Task: estimate the DFT (PBEsol) result for SnCd5O6 (space group P31m, #157).
Answer: ΔHf -1.05 eV atom⁻¹

Q: What does DFT (PBEsol) give for BaYMn2O5 (space group P4/mmm, #123) (spins alternating (001) planes)?
A: The average DOS within approximately ±0.2 eV of the Fermi level is 0.110 states/eV per atom, the maximum spin magnetic moment on a single atom is 3.681 μ_B and the energy relative to the FM-initialized state is -169.3 meV per Mn atom.
Experimentally, BaYMn2O5 (P4/nmm) has an ordered moment of 2.91 μB (for Mn, powder neutron diffraction).

Task: estimate the SevenNet-l3i5 (machine-learned potential) result for Ir2ZnGa2 (space group I4/mmm).
Answer: V/N 16.5 Å³ per atom

Task: estimate the HSE06@PBE result for cristobalite-type BPO4 (space group I-4, #82) (+0.75% biaxial strain in the (001) plane).
Answer: calculated direct gap Eg,dir 9.717 eV

Task: estimate the PET-OMat-S (machine-learned potential) result for ordered MgS0.5Se0.5 (space group Ima2, #46).
Answer: E − E(P-4m2 ordering) 1.253 meV/atom

Q: What does Buckingham (force field) give for TiO2 (space group P3221, #154) (+0.8% uniaxial strain along [1-100])?
A: The V/N is 21.4 Å³ per atom.
When unstrained TiO2 (P42/mnm) is measured, the volume is 10.39 Å³/atom (300 K, diffraction).

Q: What does GW (G₀W₀@PBE) give for ordered Hf0.5Zr0.5Se2 (space group P-4m2, #115)?
A: The calculated direct gap Eg,dir is 0.837 eV.

Task: estimate the PBE+U result for BiNiTiO5 (space group P-1, #2).
Answer: calculated Eg sampled on the k-grid (possibly larger than the full-zone gap, set to 0 when less than 0.1 eV) 0.14 eV